First-principles data

Calculations on tetragonal VTaGe in I4/mmm (on the lattice of HfTaGe) with DFT-PBEsol yield a net magnetic moment of 0.19 μB per atom.
Calculations on tetragonal ScTaAu8 in P4/m with DFT (LDA) (remark: doubtful: it includes the strain energy of another functional's geometry) yield a formation energy of -0.33 eV per atom.
Calculations on hexagonal Pd2AgCu2In in P-6m2 (at 12 GPa) with DFT (LDA) yield a density of states within about 0.2 eV of the Fermi level of 0.342 states/eV per atom.
Calculations on tetragonal PtPd2Au in P4/mmm (+3% biaxial strain in the (001) plane) with DFT-HSE06 yield a volume of 15.7 Å³ per atom.
Calculations on TaV2Ni6Hg3 in Cmmm with AM05 yield a density of states within about 0.4 eV of the Fermi level of 0.981 states/eV per atom.
Calculations on hexagonal La3IrNi2Pb3 in P-62m with DFT-r2SCAN yield a density of states within about 0.2 eV of the Fermi level of 0.451 states/eV per atom.
Measurements on Cr2N (P-31m) find a volume of 9.97 Å³/atom (diffraction). Calculations on tetragonal Cr2N in P4_2/mnm with DFT-PBEsol yield a volume of 9.5 Å³ per atom.
Calculations on TlMnBr3 in Pm-3m (on the lattice of TlMnCl3) with DFT-r2SCAN yield a hole mass (harmonic mean over directions) of 0.728 m_e and a largest spin moment on one atom of 4.291 μB.
With DFT-PBEsol, we obtain for rhombohedral V2WCr2 in R-3m (remark: without LO-TO splitting) a highest zone-center phonon frequency of 308 cm⁻¹.
With DFT-PBEsol, we obtain for trigonal TiRuPt2Si5 in P3m1 (-0.75% uniaxial strain along [0001]) a density of states within about 0.2 eV of the Fermi level of 0.363 states/eV per atom, an energy relative to the unstrained cell of 0.529 meV/atom and a uniaxial stress, positive in tension of -1.202 GPa.
With DFT-HSE06, we obtain for tetragonal MoRu4Al3 in P4/mmm a formation energy of -0.77 eV per atom.
With MACE-MPA-0+D3(BJ) (machine-learned potential), we obtain for tetragonal ordered Hf0.25Zr0.75S2 in P-4m2 (remark: without LO-TO splitting) a highest zone-center phonon frequency of 339 cm⁻¹.
With DFT-PBEsol, we obtain for tetragonal La4Al2O in I4/mmm (on the lattice of La4In2O) a bulk modulus of 47 GPa.
Calculations on trigonal Ta2Mo3C2N3 in P3m1 with MACE-MPA-0 (machine-learned potential) yield a volume of 10.6 Å³ per atom.
Calculations on HfGeO4 in I-4m2 with G0W0+BSE yield a binding energy of the lowest direct exciton of 0.652 eV, an energy of the lowest bright exciton of 4.751 eV and a refractive index at 589 nm with excitons of 1.989.
Calculations on tetragonal KScNb2O6 in I-42m with DFT (LDA) (remark: doubtful: it includes the strain energy of another functional's geometry) yield a formation energy of -2.86 eV per atom.
Calculations on triclinic C28H14Cl2N4 in P-1 with HSE06+D3(BJ) yield a theoretical band gap of 0.32 eV.
With DFT-r2SCAN, we obtain for orthorhombic PdNi5B2 in Immm a volume of 10.1 Å³ per atom.
With DFT-HSE06, we obtain for monoclinic Na2CN2 in C2/m a theoretical smallest direct gap of 4.432 eV.
Calculations on orthorhombic V3B4 in Immm (at 2 GPa) with rSCAN yield a density of states within about 0.2 eV of the Fermi level of 0.386 states/eV per atom.
With DFT-r2SCAN, we obtain for Pb7Sn2 in P-31m (remark: doubtful) a density of states within about 0.2 eV of the Fermi level of 0.416 states/eV per atom.
With DFT-r2SCAN, we obtain for monoclinic Cu2HgPbSe2Te2 in C2 a density of states within about 0.2 eV of the Fermi level of 0.244 states/eV per atom.
As measured, unstrained Mn3Ge (hexagonal, P63/mmc) has an ordered moment of 2 μB (for Mn, neutron diffraction). Calculations on hexagonal Mn3Ge (+1.5% uniaxial strain along [0001], other dimensions held) with MS-PBEl yield a density of states within about 0.2 eV of the Fermi level of 0.709 states/eV per atom, a spin polarisation near the Fermi level of -17.67 % and a largest spin moment on one atom of 3.334 μB.
Calculations on tetragonal Al7PSb6 in I-4m2 with DFT-PBEsol (remark: doubtful) yield a static dielectric constant of 13.2.
With rVV10, we obtain for orthorhombic Pb3CdSSe3 in Imm2 (+2% uniaxial strain along [100]) an energy relative to the unstrained cell of 1.994 meV/atom and a uniaxial stress, positive in tension of 1.133 GPa.
With DFT-PBEsol, we obtain for rhombohedral Au2Pb5 in R-3m (at 1 GPa) a density of states within about 0.2 eV of the Fermi level of 0.513 states/eV per atom.
With DFT-r2SCAN, we obtain for tetragonal Li3In in I4/mmm (remark: doubtful) a volume of 18.3 Å³ per atom.
With SG4, we obtain for orthorhombic HgBrI in Cmc2_1 (at 2 GPa) a median energy of the optical transitions of 5.181 eV.
In experiments on TaPt3 (Pmmn), the volume is 15.39 Å³/atom (diffraction). With PBEsol+SOC, we obtain for cubic TaPt3 in Fm-3m a volume of 15.7 Å³ per atom.
With SCAN, we obtain for In3Al2N4As in Imm2 a density of states within about 0.2 eV of the Fermi level of 0.080 states/eV per atom.
Calculations on orthorhombic V5Ir in Cmmm with rSCAN yield a density of states within about 0.2 eV of the Fermi level of 0.743 states/eV per atom.
With DFT-PBEsol, we obtain for orthorhombic Cr6FePd5 in Immm (remark: doubtful) a volume of 13.2 Å³ per atom.